Compound, Symmetry, Case, Theory, Result, observed
GeSiCSn, No. 160, -, DFT-LDA, E_form 0.27 eV per atom, -
MgZn3O4, P3m1, -1.5% biaxial strain in the (0001) plane, PET-MAD-S 1.6 (machine-learned potential), average volume per atom 11.6 Å3/atom, -
Re6CdGeC2, No. 123, -, DFT (PBE), "near-Fermi-level density of states (DOS, window half-width ≈ 0.2 eV) 0.914 states/eV per atom", -
Hf3SnO8, No. 115, -, HSE06@PBE, calculated minimum direct energy gap 4.277 eV, -
AlN, P63/mmc, -, HSE06@PBE, calculated band gap 2.92 eV, "AlN (2H, P63mc): band gap = 6.2 eV (direct)"
zinc-blende mercury(II) selenide, -, at p = 1 GPa, DFT (PBEsol), average volume per atom 28.3 Å3/atom, HgSe (F-43m) at ambient pressure: volume = 28.07 Å³/atom (diffraction)
GdAuIn, P-62m, -, PET-OMat-S (machine-learned potential), average volume per atom 24.0 Å3/atom, volume = 22.68 Å³/atom (diffraction)
SnSrHf2O6, No. 123, at p = 3 GPa, DFT-LDA, average volume per atom 13.2 Å3/atom, -